r²SCAN gives tetragonal BaZn<sub>4</sub>GeAs<sub>2</sub> (P4/mmm) a bulk modulus B of 59 GPa.
When CaSiO3 (perovskite, Pm-3m) is measured, the bulk modulus is 246 GPa (from high-pressure compression data, K0' = 4, not quenchable). r²SCAN gives CaSiO<sub>3</sub>-walstromite a bulk modulus B of 83 GPa.
r2SCAN+rVV10 predicts that Ca2Al2Sn2O9 (Pbcn) has a bulk modulus B of 136 GPa.
r²SCAN gives La3Sb2S (P-3m1) a bulk modulus B of 62 GPa.
r²SCAN predicts that cubic Ti<sub>6</sub>Pd<sub>7</sub>Al<sub>16</sub> (Fm-3m) has a bulk modulus B of 136 GPa.
In the lab, CoCr2O4 (Fd-3m) shows a bulk modulus of 209 GPa (powder, synchrotron XRD in diamond anvil cell). r²SCAN gives spinel CoCr2O4 (Fd-3m) a bulk modulus B of 201 GPa.
r²SCAN predicts that hexagonal Hf<sub>3</sub>Cu<sub>4</sub>Si<sub>2</sub> (P-62m) has a bulk modulus B of 160 GPa.
r²SCAN predicts that rhombohedral CoAl<sub>3</sub>O<sub>6</sub> (R3) has a bulk modulus B of 259 GPa.